{"compound": "W5Te8", "space_group": "P-3m1", "method": "PET-OMat-S (machine-learned potential)", "remark": "without LO-TO splitting", "highest zone-center phonon [cm⁻¹]": 203}
{"compound": "SiGe", "space_group": "P3m1", "method": "HSE06@PBE", "calculated smallest direct gap [eV]": 0.991}
{"compound": "Zn4SeTe3", "space_group": "I-42m", "method": "Stillinger-Weber (force field)", "volume [Å³ per atom]": 26.9}
{"compound": "beta-SbO2", "space_group": "C2/c", "system": "+1.6% uniaxial strain along [001]", "method": "GGA-PBEsol", "electron effective mass [electron masses]": 0.79}
{"compound": "HfMoTe4", "system": "freestanding sheet, biaxially strained in plane by -0.8%", "method": "r2SCAN meta-GGA", "calculated band gap [eV]": 0.00}
{"compound": "CdHgTe2", "space_group": "P-4m2", "system": "(100) biaxial strain, ε = +1%", "method": "Stillinger-Weber (force field)", "volume [Å³ per atom]": 34.2}
{"compound": "Er2CoAl3", "space_group": "P6_3/mmc", "method": "GGA-PBE", "lattice constant a [Å]": 5.472, "lattice constant c [Å]": 8.518}
{"compound": "TiCl4", "space_group": "P2/c", "method": "PBE+D3(BJ)", "volume [Å³ per atom]": 24.8, "experimental value": "TiCl4 (P21/c): volume 29.62 Å³/atom (150 K, diffraction)"}